{"formula": "Mo2Se8TaW", "sg": "Pmm2, No. 25", "case": "biaxial ε∥ = +3%, (010) plane", "xc": "PBE", "remark": "doubtful", "D(E) averaged from about 0.4 eV below to about 0.4 eV above EF [states/eV per atom]": 0.259}
{"formula": "As2B3P", "sg": "Imm2, No. 44", "case": "(100) biaxial strain, ε∥ = +2.4%, ε⊥ = 0", "xc": "PET-MAD-S 1.6 (machine-learned potential)", "remark": "without LO-TO splitting", "maximum zone-center phonon frequency (no LO-TO splitting) [1/cm]": 707}
{"formula": "La2MgS4", "sg": "Fd-3m, No. 227", "case": "4.5 GPa", "xc": "HSE06@PBE", "computed Eg [eV]": 2.5}
{"formula": "CsORb", "sg": "F-43m, No. 216", "xc": "r²SCAN", "hole effective mass mh* harmonically averaged over directions [mₑ]": 2.695}
{"formula": "AsFeNaO4", "sg": "Pnma, No. 62", "xc": "PBE", "remark": "not the ground state", "maximum site-projected spin moment [Bohr magnetons]": 3.344}
{"formula": "LuO3Y", "sg": "P3m1, No. 156", "case": "keeping the LaYO3 lattice", "xc": "SevenNet-l3i5 (machine-learned potential)", "remark": "without LO-TO splitting", "maximum zone-center phonon frequency (no LO-TO splitting) [1/cm]": 476}
{"formula": "BeS2SeZn2", "sg": "P3m1, No. 156", "xc": "PBEsol", "ΔHf [eV per atom]": -0.8}
{"formula": "CdZrO2Se", "sg": "P4/mmm", "xc": "MACE-MPA-0 (machine-learned potential)", "volume per atom [Å³ per atom]": 19}
{"formula": "PtPdF8", "sg": "C2", "case": "+1% uniaxial strain along [100]", "xc": "PBE", "volume per atom [Å³ per atom]": 14}
{"formula": "Gd2Mn2O5", "sg": "Pbam, No. 55", "xc": "PBE+U", "maximum site-projected spin moment [Bohr magnetons]": 6.830}
{"formula": "AlO3Y", "sg": "Imma, No. 74", "case": "biaxial ε∥ = +2%, (001) plane", "xc": "HSE06@PBE", "computed Eg [eV]": 6.3}
{"formula": "SnAs", "sg": "Fm-3m", "case": "on the lattice of SnSb", "xc": "PBE", "D(E) averaged from about 0.2 eV below to about 0.2 eV above EF [states/eV per atom]": 0.479, "Fermi-surface average of vF [10⁵ m/s]": 11.17}
{"formula": "V3SSe2Te3", "case": "sheet", "xc": "rev-vdW-DF2", "ΔHf [eV per atom]": -0.5}
{"formula": "N3VW2", "sg": "R32, No. 155", "case": "R32-ordered, unlike-pair fraction 42%", "xc": "PET-OMAD-S (machine-learned potential)", "energy relative to the R32 ordering with 67% unlike pairs [meV/atom]": 10.56}
{"formula": "D023 ZrAl3", "sg": "I4/mmm", "case": "at 2.5 GPa", "xc": "LDA", "volume per atom [Å³ per atom]": 16, "observed": "ZrAl3 (I4/mmm) at ambient pressure: volume = 17.26 Å³/atom (diffraction)"}
{"formula": "Ba4Zr3SnO12", "sg": "P4/mmm", "case": "-2% biaxial strain in the (001) plane", "xc": "MACE-MPA-0 (machine-learned potential)", "volume per atom [Å³ per atom]": 15}
{"formula": "β-FeB", "sg": "Pnma", "xc": "PBEsol", "D(E) averaged from about 0.2 eV below to about 0.2 eV above EF [states/eV per atom]": 0.794, "spin polarization around the Fermi energy [%]": -73.38, "maximum site-projected spin moment [Bohr magnetons]": 1.214, "observed": "ordered moment = 1.1 μB (for Fe, 4 K, magnetisation)"}
{"formula": "Ag3Ni3Sn2", "sg": "Pmm2, No. 25", "xc": "PBEsol", "D(E) averaged from about 0.2 eV below to about 0.2 eV above EF [states/eV per atom]": 0.620}
{"formula": "Sc2In", "sg": "P63/mmc", "case": "-3.6% biaxial strain in the (10-10) plane, other dimensions held", "xc": "r²SCAN", "computed Eg [eV]": 0.0}
{"formula": "MgZnW2O8", "sg": "P2", "case": "+1.2% uniaxial strain along [001]", "xc": "PBEsol", "a-axis lattice constant [Å]": 4.665, "lattice constant b [Å]": 5.678, "cell parameter along the c axis [Å]": 4.989, "ρ [g/cc]": 7.356, "mean nearest-neighbour distance [Å]": 1.884, "shortest bond length from Zn to its first coordination sphere [Å]": 2.029}
{"formula": "MnVZn", "sg": "Ama2, No. 40", "xc": "r²SCAN", "volume per atom [Å³ per atom]": 13}
{"formula": "wurtzite AlP", "sg": "P63mc", "xc": "LDA", "remark": "without LO-TO splitting", "maximum zone-center phonon frequency (no LO-TO splitting) [1/cm]": 443}
{"formula": "OSr", "sg": "P6_3/mmc, No. 194", "case": "relaxed from P63/mmc", "xc": "TPSS", "E − E_rocksalt [meV/atom]": 65.41}
{"formula": "C2MoTa", "sg": "R-3m, No. 166", "case": "3 GPa", "xc": "PBE", "computed Eg [eV]": 0.0}